First-principles data

* Cu₂SbPS₈ (C2): PBEsol+D3(BJ) calculated band gap 0.51 eV
* AlBN₂ (R3m): M11 calculated band gap 9.69 eV
* In₈SnPb (C2/m), biaxially strained by -1.6% in the (010) plane: vdW-DF calculated band gap 0.00 eV
* rock-salt ZnS (Fm3̄m): DFT-HSE06 calculated band gap 0.73 eV [observed: ZnS (phase not stated): band gap 3.54 eV (298 K)]
* CsCl-type YAl: r2SCAN+SOC calculated band gap 0.00 eV
* Hf₂W₃ (R3̄m), using the Ti₂W₃ cell parameters: OFR2 calculated band gap 0.00 eV
* IrPS (P2₁3), ε = +3.6% along [001], all other strain components zero: GW (G0W0@HSE06) calculated band gap 2.54 eV
* Sr4AsI5 (C2/m): DFT-r2SCAN calculated band gap 2.29 eV
* Te (R-3): DFT-HSE06 calculated band gap 1.47 eV [observed: Te (P3221): band gap 0.33 eV]
* Na₄H₂ClBr (P2/m), at 6 gigapascals: DFT (LDA) calculated band gap 3.76 eV
* Rb₂AuBr₃Cl (Amm2): LDA+SOC calculated band gap 0.00 eV
* La₂Ag₆AlGa₃ (P6̄m2): DFT-HSE06 calculated band gap 0.00 eV